formula & space group & case & experimental value & method & atomic volume [Å3/atom] \\
\hline
Cs3LuBr6 & Fm-3m & - & - & GGA-PBEsol & 44.0 \\
rock-salt ZrN & Fm-3m & +2% uniaxial strain along [001] & unstrained ZrN (Fm-3m): volume 11.99 Å³/atom (diffraction) & GGA-PBEsol & 11.9 \\
ordered Ge$_{0.5}$Sn$_{0.5}$O$_{2}$ & F$\bar{4}$3m & - & - & GGA-PBE & 25.1 \\
zinc-blende ZnS & F$\bar{4}$3m & 4 GPa & ZnS (F-43m) at ambient pressure: volume 20.51 Å³/atom (diffraction) & r²SCAN & 18.6 \\
ordered Cd$_{0.5}$Zn$_{0.5}$S & R3m & -2% isotropic strain within the (0001) plane & - & GGA-PBE & 22.3 \\
ErHfC$_{4}$ & Pmmm & +1% isotropic strain within the (010) plane & - & GGA-PBEsol & 10.2 \\
ordered In$_{0.5}$Ga$_{0.5}$N & P3m1 & +1.5% isotropic strain within the (0001) plane & - & GGA-PBEsol & 13.7 \\
Cd$_{3}$ZnSe$_{2}$Te$_{2}$ & Cm & - & - & LDA & 28.8 \\
Hf2Ag & I4/mmm & - & - & AM05 & 19.9 \\
ZrRuCo$_{5}$Ge$_{6}$ & Cmm2 & - & - & GGA-PBEsol & 13.1 \\
Mg3CdZn4Te8 & Pm & - & - & GGA-PBE & 32.2 \\
Hf3TiO8 & P-4m2 & at 8 GPa & - & GGA-PBE & 10.6 \\
Ta$_{3}$ZrC$_{4}$ & Cmmm & - & - & r²SCAN & 11.6 \\
AgSbOSe & P3m1 & - & - & MACE-MPA-0 (machine-learned potential) & 21.2 \\
MoC & P6$_{3}$mc & - & - & GGA-PBE & 11.8 \\
Cd$_{3}$HgS$_{3}$Se & Pm & uniaxial strain ε = +1.5% along [001] & - & Stillinger-Weber (force field) & 25.8 \\